[GGA-PBEsol] HgTe in F-43m: ΔH_f = -0.17 eV per atom; vs experiment: formation enthalpy -7.6 kcal/mol, or -0.165 eV/atom (298 K)
[GFN1-xTB (tight binding)] rock-salt AgCl in Fm-3m, +1.12% shear strain between [110] and [001]: energy relative to the unstrained structure = 0.015 meV per atom, tangential stress = 0.035 GPa
[r²SCAN] hexagonal potassium carbonate (K2CO3) in P63/mmc: calculated bandgap energy = 4.11 eV
[LDA] rhombohedral Mg2SnSiO6 in R3 (remark: doubtful: it includes the strain energy of another functional's geometry): ΔH_f = -2.73 eV per atom
[PET-MAD-S 1.6 (machine-learned potential)] rhombohedral MoSiC2 in R3m: C44 = 81.93 GPa, Poisson's ratio (Hill) = 0.283, longitudinal sound velocity v_l (polycrystalline) = 8.190 km/s, shear sound speed (polycrystalline) = 4.506 km/s, elastic Debye temperature θ_D = 662.3 K
[r2SCAN+SOC] PdIn in Pm-3m (remark: doubtful: it includes the strain energy of another functional's geometry): ΔH_f = -0.55 eV per atom; vs experiment: formation enthalpy -122.8 kJ/mol, or -0.6364 eV/atom (powder, 320 K, liquid-tin solution calorimetry)
[PET-MAD-S 1.6 (machine-learned potential)] orthorhombic InGaAl3P5 in Imm2: lowest zone-centre optic mode frequency (negative when imaginary) = 68.75 cm^-1
[PET-OMat-S (machine-learned potential)] Bi4Ti3O12 in C2/m, +1.6% biaxial strain in the (001) plane: energy relative to the unstrained structure = 3.352 meV per atom, direction-averaged in-plane stress σ_ip (positive for tension) = 2.399 GPa
[GGA-PBEsol] monoclinic Lu2Pb2O7 in C2/m: effective mass of electrons = 0.30 m_e
[B3LYP] trigonal YScGaN3 in P3m1: calculated lowest direct bandgap = 3.383 eV
[PET-OMAD-S+D3(BJ) (machine-learned potential)] orthorhombic Zn4SeTe3 in Pmm2: ΔH_f = -0.37 eV per atom
[PET-OMat-S (machine-learned potential)] wurtzite SiGe in P63mc: cell volume per atom = 22.0 A^3/atom
[GGA-PBE] rhombohedral TiWCN in R3m, same cell size and shape as TiNbCN: mean nearest-neighbour distance = 2.155 angstrom, mean distance between the tungsten site and the 6 closest atoms = 2.194 angstrom
[GGA-PBE] rhombohedral Zr2GeSiO8 in R3m, pressure: 1.5 GPa: volumetric strain = -1.499 %
[GGA-PBEsol] tetragonal Ba2ZrTiO6 in P4/mmm, +3% uniaxial strain parallel to [110] (remark: doubtful): effective mass of electrons = 0.68 m_e
[rigid-ion Morse (force field)] rutile-type ZrO2 in P42/mnm, +3.6% biaxial strain in the (001) plane, other dimensions held: lowest zone-centre optic mode frequency (negative when imaginary) = 197.8 cm^-1
[GGA-PBEsol] trigonal germanium diselenide (GeSe2) in P-3m1: density of states at the Fermi energy = 0.325 states/eV per atom, mean carrier speed at the Fermi energy = 3.139 10⁵ m/s
[GGA-PBE] cubic NaBaLaTeO6 in F-43m: ΔH_f = -2.14 eV per atom
[GGA-PBEsol] hexagonal HCdOCl in P63mc: cell volume per atom = 14.7 A^3/atom; vs experiment: volume 14.87 Å³/atom (diffraction)
[GGA-PBE] cubic Si4GeC3 in P-43m, +3% isotropic strain within the (001) plane: calculated bandgap energy = 0.00 eV
[GGA-PBEsol] monoclinic Ga3Al2AsSb4 in Cm, -1% isotropic strain within the (001) plane: longest As–X distance (X = first-shell neighbor) = 2.514 angstrom, (001) out-of-plane strain = 0.794 %
[GGA-PBE] orthorhombic PtPdGe2 in Pmc21: ΔH_f = -0.46 eV per atom
[PET-OMAD-S (machine-learned potential)] ZrTiGe2 in R-3m: relative energy E_rel (reference: P-6m2 structure) = 10.37 meV per atom
[SevenNet-0 (machine-learned potential)] hexagonal Ba2MnS3 in P-6 (remark: doubtful: it relaxed to a cell whose proportions differ from the given one's by over 8%): bulk modulus K = 25 GPa
[PET-OMAD-S (machine-learned potential)] trigonal Ge5C3 in P3m1: C11 = 249.0 GPa, C12 = 76.91 GPa, C13 = 21.20 GPa, C33 = 92.72 GPa, C44 = -36.81 GPa
[GGA-PBE] ferroelectric orthorhombic hafnium oxide, +0.8% uniaxial strain parallel to [100]: calculated bandgap energy = 4.53 eV; vs experiment: unstrained HfO2 (phase not stated): band gap 5.78 eV
[PW91] HfNb2WN2 in P4mm: calculated bandgap energy = 0.00 eV
[GGA-PBE] orthorhombic Fe2OF3 in Cmcm, under biaxial strain of +1% in the (001) plane, other dimensions fixed (remark: not the ground state): mean nearest-neighbour distance = 2.014 angstrom, shortest Fe–neighbor distance in the first coordination shell = 1.910 angstrom, longest Fe–X distance (X = first-shell neighbor) = 2.183 angstrom
[GGA-PBEsol] orthorhombic TiHfO4 in Cmmm: cell volume per atom = 11.4 A^3/atom
[MACE-MPA-0 (machine-learned potential)] tetragonal Pb2SSe in P4/mmm, +2% uniaxial strain parallel to [001]: cell volume per atom = 29.2 A^3/atom
[GGA-PBEsol] cubic Mn3Ga in Fm-3m (remark: not the ground state): DOS near E_F (about ±0.2 eV) = 1.346 states/eV per atom, mean carrier speed at the Fermi energy = 1.544 10⁵ m/s, spin polarisation near the Fermi level = 30.94 %, maximum atom-resolved spin moment = 1.145 μ_B; vs experiment: Mn3Ga (D0_22, I4/mmm): ordered moment 3.29 μB (for Mn, 2b site, total magnitude, tilted 21 deg from c-axis, neutron diffraction)
[MACE-MPA-0 (machine-learned potential)] orthorhombic Mg5CuO6 in Cmmm: Hill shear modulus = 96.81 GPa, polycrystalline Young's modulus (Hill) = 240.9 GPa, Poisson's ratio (Hill) = 0.244, longitudinal sound velocity v_l (polycrystalline) = 8.422 km/s, shear sound speed (polycrystalline) = 4.899 km/s, elastic Debye temperature θ_D = 760.3 K